Calculated properties

According to r2SCAN+rVV10, Ta4OsFe3 [P4/mmm] has a V/N of 14.8 Å³/atom.
According to PBEsol, ordered Ba0.8Ca0.2Te [R-3m] (+3% equibiaxial strain in (0001)) has a V/N of 40.7 Å³/atom.
According to WC, CaAl2 [R-3m] has a V/N of 23.5 Å³/atom. When CaAl2 (Fd-3m) is measured, the volume is 21.49 Å³/atom (diffraction).
According to CHGNet 0.3.0 (machine-learned potential), B20 MnSi (+0.5% equibiaxial strain in (110)) has a V/N of 11.4 Å³/atom. Measurements on unstrained MnSi (P213) find a volume of 11.82 Å³/atom (diffraction).
According to PBEsol, Cd6S5Te [R3] (external pressure of 6 GPa) has a V/N of 24.0 Å³/atom.
At the r2SCAN level, Ti4Co2AgIn4 [P2/m] shows a V/N of 17.6 Å³/atom.
At the r2SCAN level, Ca3AsClBr2 [P4/mmm] shows a V/N of 28.9 Å³/atom.
According to PBEsol, Ca3SiO [Imma] has a V/N of 20.2 Å³/atom. In experiments on Ca3SiO (Pnma), the volume is 20.98 Å³/atom (diffraction).
At the optPBE-vdW level, CHF3 [P63] (external pressure of 3 GPa) shows a V/N of 9.9 Å³/atom.
At the PET-OMAD-S (machine-learned potential) level, ordered In0.5Ga0.5P [P3m1] (-3% equibiaxial strain in (0001)) shows a V/N of 21.7 Å³/atom.
At the r2SCAN level, Nb4W2Mo3 [P-3m1] shows a V/N of 16.7 Å³/atom.
According to OFR2, CdSiP2 chalcopyrite (+0.75% equibiaxial strain in (001)) has a V/N of 21.2 Å³/atom.
At the PBEsol level, K5HF4 [R-3m] shows a V/N of 19.2 Å³/atom.
According to PET-MAD-S 1.6 (machine-learned potential), PtAgF6 [R-3] has a V/N of 13.7 Å³/atom.
According to r2SCAN+SOC, Hf4Ru5Zn [P4/mmm] has a V/N of 16.1 Å³/atom.
At the r2SCAN+rVV10 level, C4H2N2Se4 [P21/c] (external pressure of 4.5 GPa) shows a V/N of 13.0 Å³/atom.